First-principles data

- alpha-La₂S₃: r²SCAN cell volume per atom 25.3 Å3/atom [observed: volume 25.78 Å³/atom (diffraction)]
- Ga4SiO8 [C2/m]: PET-OMAD-S (machine-learned potential) cell volume per atom 10.5 Å3/atom